Computed values

PBEsol predicts that Hf2SC MAX phase [P63/mmc] has a density of 11.44 g/cm³, a mean distance to the nearest neighbour of 2.368 Å, a lattice constant a of 3.351 Å, a lattice constant c of 11.97 Å and a mean distance from the Hf site to its 3 nearest neighbours of 2.279 Å. Experimentally, it has a = 3.369, c = 12.017 Å (powder XRD).
LAK gives orthorhombic TiZr2TaSi4 [Pmm2] (+2.4% uniaxial strain along [010]) a density of states within about 0.2 eV of the Fermi level of 0.475 states/eV per atom.
PBEsol predicts that CsCl-type YMg has a volume of 27 Å³/atom. When it is measured, the volume is 27.65 Å³/atom (diffraction).
PBE predicts that monoclinic InHgAsS3 [Cc] has a shortest distance from As to its first shell of neighbours of 2.268 Å and a longest distance from As to its first shell of neighbours of 2.354 Å.
LDA predicts that InTe [C2/m] (-1.5% biaxial strain in the (001) plane) (remark: doubtful: the gap is so narrow that the bands may be crossed or inverted) has a calculated band gap of 0.0 eV. When unstrained InTe (tetragonal TlSe-type, I4/mcm) is measured, the band gap is 0.4 eV (77 K, scanning tunnelling spectroscopy).
r2SCAN gives CSi9 [I-4] an electron effective mass of 0.27 m_e.
PET-OMAD-S (machine-learned potential) predicts that monoclinic InGa2Al2As5 [Cm] has a volume of 24 Å³/atom.
vdW-DF gives orthorhombic TiTaO4 [Pmn21] a density of states within about 0.4 eV of the Fermi level of 0.474 states/eV per atom, a spin polarisation near the Fermi level of 48.63 % and a largest spin moment on one atom of 0.546 μB.
r2SCAN gives hexagonal Ag2CuIn [P-6m2] (at 4 GPa) a lattice constant a of 2.957 Å, a lattice constant c of 17.72 Å, a density of 9.750 g/cm³, a mean distance to the nearest neighbour of 2.752 Å and a mean distance from the In site to its 12 nearest neighbours of 2.898 Å.
r2SCAN predicts that trigonal AuCuIn2Sn4 [P-3m1] (-2.4% biaxial strain in the (10-10) plane, other dimensions held) has a density of states within about 0.2 eV of the Fermi level of 0.338 states/eV per atom, an energy relative to the unstrained cell of 11.31 meV/atom and a mean in-plane stress, positive in tension of -3.067 GPa.
PET-OMAD-S (machine-learned potential) predicts that monoclinic Y6InGaN8 [C2/m] (remark: without LO-TO splitting) has a highest zone-center phonon of 582 cm-1.
PBEsol predicts that an ultrathin sheet of MoSSe (+2% biaxial strain in its plane) (remark: without LO-TO splitting) has a highest zone-center phonon of 434 cm-1.
LDA gives rhombohedral ordered In0.2Ga0.8Sb [R3m] (-1.5% uniaxial strain along [0001]) an energy relative to the unstrained cell of 1.868 meV/atom and a uniaxial stress, positive in tension of -1.306 GPa.
PBEsol gives monoclinic FeTaO2Se2 [P2/m] (-0.75% uniaxial strain along [001]) a longest distance from Fe to its first shell of neighbours of 2.131 Å and a mean transverse strain of 0.271 %.
r²SCAN+D3(BJ) gives tetragonal Be3MgO4 [I-42m] (-1.5% biaxial strain in the (100) plane, other dimensions held) a calculated smallest direct gap of 6.937 eV.
PBEsol gives hexagonal YGaPb [P-62m] a volume of 24 Å³/atom.
SevenNet-0 (machine-learned potential) predicts that SnGe2Si3N8 [Pm] (-3% uniaxial strain along [100], other dimensions held) has an energy relative to the unstrained cell of 8.077 meV/atom and a uniaxial stress, positive in tension of -6.977 GPa.
PBE predicts that trigonal GeSi3C3Sn [P3m1] (+1.6% uniaxial strain along [11-20]) has a density of states within about 0.2 eV of the Fermi level of 0.122 states/eV per atom, an energy relative to the unstrained cell of 2.291 meV/atom and a uniaxial stress, positive in tension of 3.257 GPa.
HSE06@PBE predicts that monoclinic InAlO3 [Cm] has a calculated band gap of 3.3 eV.
PBEsol gives hexagonal CoNi3 [P63/mmc] a formation energy of 0.0 eV/atom.
PBEsol gives an ultrathin sheet of SnBiSbTe4 (+1% biaxial strain in its plane) a mean distance to the nearest neighbour of 3.045 Å, a height between the outermost atoms of 11.01 Å, a shortest distance from Sb to its first shell of neighbours of 2.956 Å and a longest distance from Sb to its first shell of neighbours of 3.210 Å.
RPBE gives Co3NiC2 [Pm] a calculated band gap of 0.0 eV.
GLLB-SC predicts that orthorhombic HfSn3O8 [Pmmm] has an electron effective mass of 0.31 m_e.
PBEsol gives IrCoNi2Si4 [Pm] a formation energy of -0.6 eV/atom.
PBEsol predicts that orthorhombic TiNbSi2 [Cmmm] has a lowest optical phonon at the zone centre (negative if imaginary) of 64.85 cm⁻¹.
LAK gives rhombohedral CoFe [R-3m] a magnetic moment of 2.3 μB/atom. Experimentally, CoFe (Pm-3m) has a saturation moment per atom of 2.42 μB (ordered alloy).
PBE gives rhombohedral Bi3AlO6 [R3] (+3% biaxial strain in the (0001) plane, other dimensions held) an energy relative to the unstrained cell of 16.89 meV/atom and a mean in-plane stress, positive in tension of 5.911 GPa.
r2SCAN predicts that LaPt3B [P6/mmm] (-0.8% biaxial strain in the (0001) plane) has a volume of 18 Å³/atom.
r2SCAN predicts that rhombohedral Hg7S4Se3 [R3m] (on the lattice of Cd7S4Se3) has a calculated band gap of 0.0 eV.
r2SCAN gives monoclinic SnGeInSb3Te8 [Pm] (on the lattice of SnGeBiSb3Te8) a calculated band gap of 0.0 eV.
PBE gives cubic LiPtGa2 [Fm-3m] a lattice constant a of 6.183 Å, a density of 9.594 g/cm³ and a mean distance to the nearest neighbour of 2.677 Å. In the lab, it shows a = 6.055 Å (filled CaF2 type).
PBE gives Ru2Ni [P-3m1] (remark: without LO-TO splitting) a highest zone-center phonon of 243 cm-1.